Calculated properties

* tetragonal MgCo2Sn (#123): r2SCAN elastic constant C13 118.4 GPa, elastic constant C33 192.5 GPa, elastic constant C44 102.1 GPa, Poisson's ratio (Hill average) 0.268, longitudinal speed of sound in a polycrystal 5.667 km/s, transverse speed of sound in a polycrystal 3.192 km/s
* α-Al4SiC4, (0001) in-plane biaxial strain of -3%, no out-of-plane cell relaxation: PBEsol calculated band gap 0.9 eV [measured: unstrained Al4SiC4 (hexagonal, P63mc): band gap 2.4 eV (single crystal, UV-Vis-NIR transmittance)]
* cubic SnP2 (#205): PBEsol (remark: without LO-TO splitting) top optical phonon 465 cm⁻¹
* hexagonal Zr2SnC (#194), constrained to the Zr2GeC lattice: r2SCAN bulk modulus 204 GPa
* GeClBr (C2/m), at 4 GPa: HSE06 calculated smallest direct gap 2.928 eV
* rhombohedral Mg3La2O6 (#160): PBEsol (remark: doubtful: the cell is unstable against strain in DFT) elastic constant C44 18.15 GPa, Poisson's ratio (Hill average) 0.401, longitudinal speed of sound in a polycrystal 5.453 km/s, transverse speed of sound in a polycrystal 2.215 km/s, elastic Debye temperature 302.1 K
* tetragonal MnRu4Si3 (#139), constrained to the MnRu4Ge3 lattice: r2SCAN net moment 0.0 μB per atom
* Co4Al3Ge (Pmmm), -2% uniaxial strain along [001]: PET-OMat-S (machine-learned potential) volume 12 Å³ per atom
* hexagonal RbBeP (#194): PBEsol+D3 bulk modulus 46 GPa
* AgC2N3 (Pnma), -1.5% biaxial strain in the (001) plane: r2SCAN hole mass (harmonic mean over directions) 1.261 m_e, energy relative to the unstrained cell 0.827 meV/atom, mean in-plane stress, positive in tension -0.402 GPa
* tetragonal ZrPt3 (#139), constrained to the ZrAl3 lattice: MS2 density of states within about 0.2 eV of the Fermi level 0.480 states/eV per atom, mean Fermi velocity 4.596 10⁵ m/s
* hexagonal InTi3Bi5 (#191): M06-SX calculated band gap 0.0 eV